Calculations on Y2RhSi2 (C2/m) with GGA-PBEsol yield a volume of 19.1 A^3/atom. With GGA-PBEsol, we obtain for antifluorite Mg2C a volume of 13.3 A^3/atom. With r²SCAN, we obtain for TiRu2NiSi2 (P4mm) a volume of 12.7 A^3/atom. With PET-OMat-S (machine-learned potential), we obtain for TaV5Si2 (P-4m2) a volume of 13.7 A^3/atom. Calculations on Y2CoAg (P4/mmm) with MACE-MPA-0 (machine-learned potential) yield a volume of 21.8 A^3/atom. With GGA-PBEsol, we obtain for Mo4CoGaS8 (F-43m) a volume of 16.8 A^3/atom. Calculations on Tl2HgGeTe4 (I-42m) with MACE-MPA-0 (machine-learned potential) yield a volume of 33.8 A^3/atom. When it is measured, the volume is 30.85 Å³/atom (175 K, diffraction). Calculations on AgAu3In (C2/c) with PET-OMat-S (machine-learned potential) yield a volume of 18.7 A^3/atom. With r²SCAN, we obtain for Pb4STe2Se (I4/mmm) a volume of 31.6 A^3/atom. With r²SCAN, we obtain for Zr5NbB5 (C2/m) a volume of 15.3 A^3/atom. With BEEF-vdW, we obtain for GaMgBi2 (P4/mmm) a volume of 27.7 A^3/atom. With HSE, we obtain for Fe2P2O7 (P21/c) a volume of 11.3 A^3/atom. Experimentally, it has a volume of 10.37 Å³/atom (296 K, diffraction). With HSE, we obtain for ZnSb2 (P21/c) a volume of 31.4 A^3/atom. With r2SCAN+D3(BJ)-ATM, we obtain for InAl5 (P2/m) a volume of 17.3 A^3/atom. With PET-OMat-S (machine-learned potential), we obtain for ScAl2 (P6/mmm) a volume of 18.4 A^3/atom. With vdW-DF-cx, we obtain for La4CoSb2 (Cmmm) a volume of 28.7 A^3/atom. With r²SCAN, we obtain for WMnRh6 (P4/mmm) a volume of 14.0 A^3/atom. Calculations on B1 GaAs with GGA-PBEsol yield a volume of 18.7 A^3/atom. In the lab, GaAs (F-43m) shows a volume of 22.59 Å³/atom (diffraction). Calculations on NpB12 (Fm-3m) with r²SCAN yield a volume of 8.1 A^3/atom. Calculations on BaSrZnSeO6 (F-43m) with r²SCAN yield a volume of 12.2 A^3/atom. With SevenNet-l3i5+D3(BJ) (machine-learned potential), we obtain for ordered In0.75Ga0.25Sb (Fmm2) a volume of 33.3 A^3/atom. Calculations on La4Ag3Sn (I4/mmm) with PET-OMat-S (machine-learned potential) yield a volume of 28.9 A^3/atom. Calculations on BaCd (Pmma) with BEEF-vdW yield a volume of 39.5 A^3/atom. Calculations on SrMg2Al2N4 (Cm) with HSE yield a volume of 12.3 A^3/atom. Calculations on Ti4Ge2AlPb (P2/m) with r²SCAN yield a volume of 18.9 A^3/atom. With r²SCAN, we obtain for CmCl3 (P63/m) a volume of 25.2 A^3/atom. Calculations on Rh7Ni (Immm) with PET-OMat-S (machine-learned potential) yield a volume of 13.7 A^3/atom. With r²SCAN, we obtain for SrRuSn3 (I4mm) a volume of 25.9 A^3/atom. Calculations on ordered CdS0.5Se0.5 (R3m) with PET-OMAD-S (machine-learned potential) yield a volume of 26.4 A^3/atom. Calculations on NbWO5 (P4/nmm) with WC yield a volume of 14.0 A^3/atom. With PET-MAD-S 1.6 (machine-learned potential), we obtain for TaTiNb16 (C2/m) a volume of 18.2 A^3/atom. With GGA-PBEsol, we obtain for PdPtNi3 (Pm) a volume of 12.3 A^3/atom.